r²SCAN gives the yttrium scandium niobium oxide YScNb₂O₈ (space group P2) a hole mass (harmonic mean over directions) of 1.871 m_e and a highest zone-centre vibration of the computed cell of 814.0 cm⁻¹.
r²SCAN predicts that the potassium lanthanum sulfide KLaS₂ (space group R3̄m) has a volume of 29.2 Å³/atom. Experiment gives it a volume of 28.79 Å³/atom (300 K, diffraction).
GGA-PBEsol predicts that Be2C3 (space group Pnnm) (remark: doubtful) has a hole mass (harmonic mean over directions) of 0.920 m_e.
r²SCAN gives the sodium zinc oxide Na₂ZnO₂ (space group R3̄m) an energy of formation of -1.24 eV/atom. Experiment gives Na2ZnO2 (phase not stated) a formation enthalpy of -188 kcal/mol, or -1.63 eV/atom (298 K).
PBE0 gives ordered CdS₀.₄Se₀.₂Te₀.₄ (space group R3m) a calculated smallest direct gap of 1.462 eV.
AM05 predicts that the nickel boride Ni₂B (space group P6₃/mmc) (cell parameters taken from Pt₂B) has a density of states within about 0.2 eV of the Fermi level of 0.769 states/eV per atom.
PET-OMAD-S (machine-learned potential) gives MgScNO (space group P4/mmm) (at 2.5 GPa) a volume of 10.3 Å³/atom.
LDA gives the potassium lutetium ruthenium hydride KLuRuH₆ (space group F4̄3m) (remark: doubtful) a hole mass (harmonic mean over directions) of 7.167 m_e.
rev-vdW-DF2 gives ordered Hf₃Te₀.₅Se₁.₅ (space group Amm2) a calculated band gap of 0.00 eV.
PET-OMAD-S (machine-learned potential) predicts that tetragonal S₂Si (space group I4̄2d) has a shear modulus (Hill average) of 14.89 GPa, a Young's modulus (Hill average) of 36.96 GPa, an elastic constant C11 of 49.49 GPa, an elastic constant C12 of -5.27 GPa, an elastic constant C13 of 26.57 GPa and an elastic constant C33 of 45.97 GPa.
rVV10 gives ClFGdI (space group R3m) an elastic constant C44 of 7.71 GPa, a largest spin moment on one atom of 6.876 μB and a Poisson's ratio (Hill average) of 0.299.
r2SCAN+rVV10 predicts that the titanium tin sulfide Ti₂SnS₆ (space group P3̄m1) has a lowest optical phonon at the zone centre (negative if imaginary) of 24.43 cm⁻¹.
r²SCAN gives In2GaBi3 (space group I-4m2) (on the lattice of In2GaSb3) a calculated band gap of 0.00 eV.
LDA predicts that the yttrium copper phosphide YCuP₂ (space group I4̄m2) has a density of states within about 0.2 eV of the Fermi level of 0.280 states/eV per atom and a mean Fermi velocity of 4.548 10⁵ m/s.
r2SCAN+D3(BJ) predicts that ordered In₀.₂Al₀.₈P (space group Imm2) ([100]–[001] shear strain: +6.75%) has a calculated band gap of 1.49 eV.
rVV10 predicts that ordered GeS₁.₅Se₀.₅ (space group Pm) (-1% isotropic strain within the (100) plane) has a volume of 21.0 Å³/atom.